compound, symmetry, system, method, remark, result, experimental value
CuSbTe2O8, "Pm, no. 6", on the lattice of CuSbSe2O8, PBEsol, -, calculated band gap 0.00 eV, -
ordered In0.25Ga0.75N, "Pm, no. 6", "+2% uniaxial strain along [010], other dimensions held", PBE, doubtful, static dielectric constant 13.7, -
InF3, "Pm-3m, no. 221", -, PET-MAD-S 1.6 (machine-learned potential), -, bulk modulus 100 GPa, -
FeCoB2, Pmn21, -, revPBE, -, net magnetic moment 0.29 μB/atom, -
MnCrF4, "Cmmm, no. 65", -, PBEsol, -, volume 12.5 Å³/atom, -
ordered Zn0.25Cd0.75Se, "P-43m, no. 215", -, Stillinger-Weber (force field), -, volume 26.4 Å³/atom, -
ZrS2, "P-3m1, no. 164", at 3 GPa, PBE+D3(BJ), -, elastic constant C13 23.65 GPa; elastic constant C33 91.79 GPa; elastic constant C44 23.85 GPa; Poisson's ratio (Hill average) 0.237, -
TiSiC2, "P6_3mc, no. 186", -1% biaxial strain in the (0001) plane, PBE, -, "hole mass (harmonic mean over directions) 0.504 m_e; energy relative to the unstrained cell 2.645 meV/atom; mean in-plane stress, positive in tension -3.434 GPa", -
ordered RbBa1.5Sr1.5, "R3m, no. 160", -, SevenNet-0 (machine-learned potential), -, lowest optical phonon at the zone centre (negative if imaginary) 39.02 cm⁻¹, -
MgGeNSb, P3m1, -, MACE-MPA-0 (machine-learned potential), -, formation energy -0.22 eV/atom, -
Re2W3S5Se5, Cm, -, r2SCAN+SOC, -, density of states within about 0.4 eV of the Fermi level 0.183 states/eV per atom, -
ZrPtS4, "P2/m, no. 10", +2.25% shear strain between [010] and [001], PBE+D3(BJ), -, energy relative to the unstrained cell 1.120 meV/atom; shear stress 0.811 GPa, -
AgCuAuSn, "F-43m, no. 216", -, PBEsol, -, mean Fermi velocity 10.99 10⁵ m/s, -
Al2B3N5, "R3m, no. 160", -1.5% uniaxial strain along [0001], PBEsol, -, calculated band gap 2.71 eV, -
half-Heusler LuNiSb, F-43m, -, MACE-MPA-0 (machine-learned potential), -, volume 20.4 Å³/atom, volume 20.04 Å³/atom (diffraction)
CdHgSTe, "P3m1, no. 156", +0.5% uniaxial strain along [0001], SevenNet-0+D3(BJ) (machine-learned potential), -, volume 30.3 Å³/atom, -